Calculated properties

[DD-RSH-CAM] F₅MnSc [C2/c], V_{F}× defect (site 1 of 3), supercell size: 28 atoms (remark: doubtful): calculated widest gap in the density of states around E_F = 4.342 eV
[hybrid DFT (HSE06)] Ge₄S₃Se₅Sn₄ [Pm]: calculated widest gap in the density of states around E_F = 1.250 eV, calculated E_gap (HOMO-LUMO) = 1.250 eV
[rev-vdW-DF2] Tl2MoO4 [C2]: calculated widest gap in the density of states around E_F = 3.182 eV, calculated E_gap (HOMO-LUMO) = 3.182 eV
[hybrid DFT (HSE06)] beryllium diphosphide (BeP₂) [C2/c], Rh_{P} defect (site 1 of 5), 1 out of 16: calculated widest gap in the density of states around E_F = 1.403 eV, calculated E_gap (HOMO-LUMO) = 1.403 eV
[HSE06+D3(BJ)] HfSn2Se6 [P-3m1], neutral Se vacancy (site 3 of 3), 36-atom cell: calculated widest gap in the density of states around E_F = 0.709 eV, calculated E_gap (HOMO-LUMO) = 0.709 eV
[SCAN] AgGaSSe [I2₁2₁2₁], Sb_{Se} defect, dopant: Sb, 25%: calculated widest gap in the density of states around E_F = 0.487 eV, calculated E_gap (HOMO-LUMO) = 0.000 eV [lab value: AgGaSSe (alloy, I-42d): band gap 2.33 eV (nanostructure, UV-vis absorption edge extrapolation)]
[hybrid DFT (HSE06)] Al₇As₇InSb [Cm]: calculated widest gap in the density of states around E_F = 1.783 eV, calculated E_gap (HOMO-LUMO) = 1.783 eV
[DD-RSH-CAM] In2Al6P5As3 [P3m1], neutral As-on-Al antisite (site 4 of 6), 64-atom cell: calculated widest gap in the density of states around E_F = 0.559 eV, calculated E_gap (HOMO-LUMO) = 0.559 eV